Calculated properties

TaVMo2O11 [R3m, rhombohedral]
functional: r2SCAN+rVV10
electron effective mass: 0.87 electron masses

Pb2CoZnS4 [P4/mmm, tetragonal], at 3 GPa
functional: WC
calculated band gap: 0.0 eV

PbSnAs2 [R3m, rhombohedral]
functional: PBEsol
formation energy: 0.1 eV per atom

Sr2HfZrO6 [Pmm2, orthorhombic]
functional: PBEsol
electron effective mass: 0.57 electron masses

HfWTa2Si4 [Pm]
functional: BLYP
density of states within about 0.2 eV of the Fermi level: 0.490 states/eV per atom

Cd7Sn [P4/mmm]
functional: PBEsol
remark: without LO-TO splitting
highest zone-center phonon: 123 cm⁻¹

Ti3Al3C5 [P63/mmc, hexagonal]
functional: PET-OMAD-S (machine-learned potential)
volume: 11 Å³ per atom

TiSn3S4Se4 [C2/m, monoclinic]
functional: PBEsol
density of states within about 0.4 eV of the Fermi level: 0.289 states/eV per atom

Sn2S3Se [P3m1, trigonal]
functional: rev-vdW-DF2
calculated band gap: 0.7 eV

rhombohedral LaGaO3 [R-3c], -1.5% biaxial strain in the (0001) plane
functional: PBEsol
strain normal to the (0001) plane: 1.071 %

cubic copper(I) telluride
functional: PBE
density of states within about 0.2 eV of the Fermi level: 0.047 states/eV per atom
elastic constant C11: 69.32 GPa
elastic constant C12: 70.72 GPa
elastic constant C44: -2.66 GPa

Ga3P2As [P3m1, trigonal], +4.5% shear strain between [11-20] and [0001]
functional: GLLB-SC
hole mass (harmonic mean over directions): 0.215 m_e

sodium nitrate [R32, rhombohedral], +6.75% shear strain between [1-100] and [0001]
functional: GW (G₀W₀@PBE)
calculated band gap: 7.2 eV

YSc3InN5 [R3m, rhombohedral]
functional: SevenNet-0 (machine-learned potential)
bulk modulus: 179 GPa

Co [Fm-3m]
functional: r2SCAN
volume: 11 Å³ per atom
experiment: volume 11.13 Å³/atom (291 K, diffraction)

TiCrN2 [P-3m1, trigonal]
functional: PET-OMat-S (machine-learned potential)
formation energy: -1.1 eV per atom

ZrTa2C3 [C2/m, monoclinic], C2/m order
functional: PBEsol
remark: doubtful: it includes the strain energy of another functional's geometry
formation energy: -0.8 eV per atom

TaW7 [Cmmm, orthorhombic]
functional: MACE-MPA-0 (machine-learned potential)
shear modulus (Hill average): 136.5 GPa
Young's modulus (Hill average): 362.7 GPa
Poisson's ratio (Hill average): 0.328
longitudinal speed of sound in a polycrystal: 5.344 km/s
transverse speed of sound in a polycrystal: 2.702 km/s
elastic Debye temperature: 355.7 K

RhCo3 [Pmm2], -1.5% uniaxial strain along [001]
functional: PBE
volume: 12 Å³ per atom

Pt8GeSi3 [P2/m, monoclinic], +0.5% biaxial strain in the (001) plane
functional: PBEsol
calculated band gap: 0.0 eV

Fe7Pd [Cmmm, orthorhombic], +1% uniaxial strain along [100]
functional: EAM (force field)
energy relative to the unstrained cell: 0.424 meV/atom
uniaxial stress, positive in tension: 1.118 GPa

CrFeCoCu [F-43m]
functional: PBEsol
lattice constant a: 5.680 Å

Sn2Si3C5 [P3m1, trigonal]
functional: optB88-vdW
formation energy: 0.4 eV per atom

BaCaTi2O6 [Fm-3m, cubic]
functional: PBE
density: 4.918 g/cm³
mean distance to the nearest neighbour: 2.147 Å
lattice constant a: 7.929 Å
mean distance from the Ca site to its 12 nearest neighbours: 2.803 Å